First-principles data

Within r2SCAN, monoclinic hafnium(IV) oxide ((010) biaxial strain, ε = +2%) is found to have a lowest zone-center optical phonon frequency (negative if imaginary) of 106.7 cm^-1, a mean κ_lat (T = 300 K) of 9.324 W/mK and an average lattice thermal conductivity of the isotopically pure crystal at 300 K of 9.350 W/mK. Measurements on unstrained HfO2 (monoclinic, P21/c) find a thermal conductivity of 1.14 W/(m K).

Within r²SCAN+rVV10, Pd2InF8 [C2/m] is found to have a ΔHf of -1.88 eV/atom.

Within r2SCAN, TiMo3Si2C6 [P3m1] (+0.75% uniaxial strain along [0001]) (remark: without LO-TO splitting) is found to have a top zone-centre optical mode of 757 cm^-1.

Within PBEsol, YHfB4 [P6/mmm] (m/n superlattice, m = 1, n = 1) is found to have a volume per atom of 10.7 Å³ per atom.

Within SevenNet-l3i5 (machine-learned potential), HfNi2Ga [Immm] is found to have a volume per atom of 14.0 Å³ per atom. When HfNi2Ga (Fm-3m) is measured, the volume is 13.81 Å³/atom (diffraction).

Within HSEsol+SOC, Pt3In [R-3m] is found to have a DOS within ~0.4 eV of EF of 0.505 states/eV per atom.

Within rigid-ion Morse (force field), Mg3ZnSn2O8 [P-3m1] is found to have a lowest zone-center optical phonon frequency (negative if imaginary) of -149.8 cm^-1.

Al4NAs2Sb [I-4] was studied in GW (G0W0@HSE06), where its computed energy band gap equals 1.04 eV.

molybdic anhydride-II (-0.75% uniaxial deformation along [001]) was studied in r²SCAN+rVV10, where its volume per atom equals 12.3 Å³ per atom. In the lab, unstrained MoO3 (Pnma) shows a volume of 12.69 Å³/atom (diffraction).

Within PBEsol, BaPbBO3Br [P3] (remark: without LO-TO splitting) is found to have a top zone-centre optical mode of 1206 cm^-1.

VPtAl2 [P4/mmm] was studied in vdW-DF2, where its DOS within ~0.2 eV of EF equals 0.708 states/eV per atom, its average Fermi velocity equals 3.205 10⁵ m/s, its polarization-averaged intraband plasma energy equals 4.018 eV, its bare in-plane plasma frequency ωp,ab equals 4.201 eV, its Drude ħω_p (c-axis component) equals 3.624 eV and its directionally averaged resistivity–mean free path product equals 12.14 10⁻¹⁶ Ω m².

Within LDA, ScHfO2 [P63/mmc] is found to have a computed energy band gap of 0.00 eV.

Within r2SCAN, B4N3P [Cm] ((001) biaxial strain, ε = -1%) is found to have a longest N bond length in the first coordination shell of 1.703 Å and a strain component in the direction normal to (001) of 0.390 %.

IrCu2Al3 [Cmmm] was studied in PET-OMat-S (machine-learned potential), where its lowest zone-center optical phonon frequency (negative if imaginary) equals 32.27 cm^-1.

Within r2SCAN, RbInI2 [C2/c] is found to have a hole effective mass (harmonic mean over directions) of 0.529 mₑ and a highest Γ-point phonon frequency of the simulation cell of 87.59 cm^-1.

MgPbP2 [I-42d] was studied in GAM, where its volume per atom equals 26.9 Å³ per atom.

Within PET-MAD-S 1.6 (machine-learned potential), MgHgZnSe3 [P3m1] is found to have a ΔHf of -0.84 eV/atom.

Within r2SCAN, LuAuGe [P63mc] (+2% strain along the [1-100] axis, no transverse cell relaxation) (remark: doubtful: the average over energy may be far from the value at the Fermi level itself, and can even change the other way) is found to have a DOS within ~0.2 eV of EF of 0.163 states/eV per atom.

Within r2SCAN, Ga2AlP2As [Imm2] ((010) biaxial strain, ε = +2%) is found to have a strain-induced change in total energy of 9.194 meV atom⁻¹ and an average of the two in-plane principal stresses (tension taken as positive) of 3.491 GPa.

Within PBE0, In3GaSe3S [R3m] (shear strain of +3% between the [1-100] and [0001] directions) is found to have a computed energy band gap of 1.87 eV.

ScInCaSe3 [Cmcm] was studied in MACE-MPA-0 (machine-learned potential), where its volume per atom equals 27.8 Å³ per atom.

Zr2AuAg [I4/mmm] (on the lattice of Zr2AuZn) was studied in PBEsol, where its ρab (phonon-limited, 300 K) equals 17.81 uOhm cm, its phonon-limited resistivity along the c axis at 300 K equals 20.66 uOhm cm, its electron-phonon coupling constant λ equals 0.722 and its mean free path le of conduction electrons at 300 K equals 3.943 nm.

Within r²SCAN+D3(BJ), Ta3S2 [I4/mmm] is found to have a DOS within ~0.2 eV of EF of 0.433 states/eV per atom.

ScSeF [P4/nmm] was studied in LDA, where its hole effective mass (harmonic mean over directions) equals 0.448 mₑ.